Calculated properties

rocksalt tin(II) selenide(001) surface (No. 225), 8.9-Å-thick slab / LDA / IP: 4.24 eV; vs lab value: SnSe (orthorhombic (GeS-type, Pnma)): ionisation energy = 4.92 eV ((100) face, XPS secondary cut-off)
AlInO3 (R3c), (11-20) surface, 5.2 Å film / LDA / IP: 6.78 eV